DFT results

* ordered Rb₀.₅Li₁.₅S [C2/m]: SevenNet-0+D3(BJ) (machine-learned potential) E_form -1.35 eV per atom
* cuprous sulfate [P2/c]: rev-vdW-DF2 E_form -0.89 eV per atom [experimental value: Cu2SO4 (Fddd): formation enthalpy = -748 kJ/mol (298.15 K)]
* Cu₂HfSSe₂ [C2/m], +2.4% strain along the [010] axis, no transverse cell relaxation: r²SCAN strain energy per atom 4.028 meV per atom, applied uniaxial stress (σ > 0 for tension) 2.821 GPa
* CrGa [Pm-3m]: HSEsol net magnetization 0.00 μB/atom
* K₂O₆PoTi [Fm-3m]: SCAN (remark: doubtful: the gap is so narrow that the bands may be inverted) average electron effective mass 0.33 m_0
* FeIr₂W [P4/mmm]: HSE06 N(E) within ~0.2 eV of EF 0.298 states/eV per atom, avg. Fermi velocity vF 5.530 10⁵ m/s, Hill-averaged shear modulus GH 237.5 GPa, Young's modulus E in the Hill approximation 585.4 GPa, elastic stiffness coefficient c11 587.5 GPa, elastic stiffness coefficient c12 247.5 GPa
* manganese aluminium boride MAB phase, UUD spin structure: PBEsol unit cell dimension a 2.870 Å, lattice parameter b 10.99 Å, lattice parameter c 2.796 Å, theoretical density 5.966 g/cm^3, average distance from each atom to its closest neighbor 1.991 Å [experimental value: Mn2AlB2 (orthorhombic Fe2AlB2-type MAB phase, Cmmm): a = 2.918, b = 11.038, c = 2.893 Å (single crystal, on the paper's own axes)]
* AgFe2SbTe4 [Fmm2]: r²SCAN (remark: not the ground state) unit cell dimension a 8.991 Å, lattice parameter b 8.994 Å, lattice parameter c 12.65 Å, theoretical density 5.532 g/cm^3, average distance from each atom to its closest neighbor 2.697 Å
* C₃₄H₁₆ [P2₁/c], (001) plane strained biaxially by -2.25%: rVV10 cell volume per atom 9.0 Å3/atom [experimental value: unstrained C34H16 (P21/c): volume = 9.23 Å³/atom (100 K, diffraction)]
* AsIn₄NP₂ [P-4m2], 57% unlike-species pairs, Pmm2 ordering: GFN1-xTB (tight binding) (remark: doubtful: a label or description may not fit the structure that was computed) energy measured from that of the Pmm2 ordering with an unlike-pair fraction of 29% 12.71 meV per atom
* Cu₈W [I4/mmm], lattice parameters set to WIr₈ values: HSE06 calculated band-gap energy 0.00 eV
* Be2CuGaTe4 [I-42m]: r²SCAN E_form -0.39 eV per atom
* K₂NiO₄Pb [P2/m], non-spin-polarized: r²SCAN+rVV10 cell volume per atom 13.9 Å3/atom
* zinc-blende cadmium(II) sulfide [F-43m]: r²SCAN average electron effective mass 0.15 m_0 [experimental value: CdS (phase not stated): electron mass = 0.21 m_e (averaged effective mass)]
* BaSe₃Y₂ [P-3m1], chemically ordered, P-3m1: HSE06 N(E) within ~0.4 eV of EF 0.334 states/eV per atom
* Au₃Ga₃Se₄Te₂, 2D slab: PET-MAD-S 1.6 (machine-learned potential) E_form -0.25 eV per atom